Computed values

wurtzite gallium antimonide (P6$_3$mc), strained +2.25% in shear between [1$\bar{1}$00] and [11$\bar{2}$0]
functional: GGA-PBEsol
remark: without LO-TO splitting
top zone-centre optical mode: 221 cm-1
experiment: GaSb (F-43m): highest zone-centre phonon 226 cm⁻¹ (by Raman scattering, on a bulk sample)

Ag$_{10}$Cu$_2$Sn$_3$Sb (Pm)
functional: MACE-MPA-0 (machine-learned potential)
G$_{VRH}$: 15.92 GPa
aggregate Young's modulus Y (VRH): 44.36 GPa
Poisson's ratio (Voigt–Reuss–Hill average): 0.393
longitudinal sound velocity v$_l$ (polycrystalline): 3.111 km s⁻¹
transverse elastic wave velocity in the polycrystal: 1.308 km s⁻¹
θ$_D$^el: 165.7 K

TiSSe (P$\bar{3}$m1)
functional: PBE+D3(BJ)
N(E) within ~0.2 eV of E$_F$: 0.277 states/eV per atom

Sr$_2$TiNbO$_6$ (P4/mmm), under biaxial strain of +0.5% in the (001) plane
functional: GGA-PBEsol
cell parameter a: 3.983 Å
unit-cell edge length c: 7.895 Å
ρ$_{calc}$: 5.462 g/cm3
average nearest-neighbor distance: 2.127 Å
minimum first-shell distance around O: 1.961 Å
maximum distance from O to its first-shell neighbors: 1.992 Å

MgMn$_2$F$_8$ (I422)
functional: PBE+U
largest single-site spin moment (m$_{max}$): 3.850 μ_B

HfCrTiN3 (P3m1)
functional: GGA-PBEsol
remark: not the ground state
mean atomic volume: 9.7 Å3/atom

TaW$_2$MoS$_8$ (P$\bar{6}$m2)
functional: LDA
remark: doubtful: it includes the strain energy of another functional's geometry
formation enthalpy: -1.08 eV/atom

CoCu (P$\bar{3}$m1)
functional: LAK
theoretical bandgap energy: 0.00 eV